CdS2O3·2H2O (P21/c): theory against experiment

Volume
- calculated, r2SCAN+D4: 11.45 Å³/atom
- calculated, r2SCAN+rVV10: 11.34 Å³/atom
- experiment: 11.69 Å³/atom (293 K, diffraction)